* vacancy-ordered double perovskite Rb₂TeBr₆: DFT (LDA) E_f -1.0 eV/atom
* orthorhombic SrBi₂Nb₂O₉ (strontium bismuth niobium oxide) in No. 36: HSE06+D3 volume per atom 13 Å3/atom [measured: volume 13.53 Å³/atom (diffraction)]